First-principles data

Formula & Space group & System & Method & Result & observed \\
\hline
CrN₄Ti₂V & I-4m2 & - & r²SCAN & bulk modulus B 276 GPa & - \\
PtRhSb & Pnma & (210) surface & r²SCAN & workfunction 4.75 eV & - \\
βII-trilithium vanadate & - & - & r²SCAN & volume per atom 10.5 Å³/atom & volume = 10.65 Å³/atom (diffraction) \\
ScTiCo2Si2 & Pmn21 & (011) surface & RPBE & Ead of N using RPBE -1.38 eV & - \\
Zr2Ta4InC4Bi & P3m1 & - & r²SCAN & volume per atom 15.8 Å³/atom & - \\
La₃Tl₂ & P4₂/mnm & - & r²SCAN & volume per atom 33.6 Å³/atom & - \\
ordered In₀.₅Al₀.₅As & Pna2₁ & - & an optimally tuned hybrid (PBE-based) & tuned amount of Fock exchange in the short range 26.3 %; mean-square spread of the Wannier orbital chosen for optimal tuning 3.50 Å² & - \\
Co₂Hf & P6₃/mmc & (11-20) surface & r²SCAN & workfunction 4.41 eV & - \\
Co₂PtRh & P2/m & - & r²SCAN & net magnetization 1.36 μB/atom & - \\
CuSe₄Tl₂V & Fddd & - & r2SCAN+rVV10 & volume per atom 26.4 Å³/atom & - \\
hcp zirconium & - & (11-20) surface & r²SCAN & workfunction 3.07 eV & Zr (P63/mmc): work function = 4.2 eV \\
CsAlSb4Si2Se12 & P-42c & - & r2SCAN+rVV10 & E_f -0.56 eV/atom & - \\
B₁₂V₅ & R-3m & (0001) surface & r²SCAN & workfunction 2.22 eV & - \\
ScI2Cl & C2/m & - & HSE06 & calculated smallest direct gap 3.07 eV; bandgap calculated with spin–orbit coupling (SOC) 2.92 eV & - \\
Bi₇Rb₆Te₁₄ & P-3m1 & (01-13) surface & r2SCAN+rVV10 & workfunction 3.65 eV & - \\
Ac4Be3O9 & P212121 & - & HSE06 & calculated smallest direct gap 5.30 eV & - \\